r2SCAN+rVV10 gives D03 Fe3Ga [Fm-3m, cubic] a density of electronic states g(E) within roughly 0.4 eV on either side of the Fermi level of 0.744 states/eV per atom, a spin polarization near the Fermi level of -55.42 % and a largest atomic spin magnetic moment of 2.703 Bohr magnetons. Experimentally, it has an ordered moment of 1.7 μB (for Fe). r2SCAN+SOC predicts that MoRu4Al3 [I4/mmm, tetragonal] has a density of electronic states g(E) within roughly 0.4 eV on either side of the Fermi level of 0.431 states/eV per atom.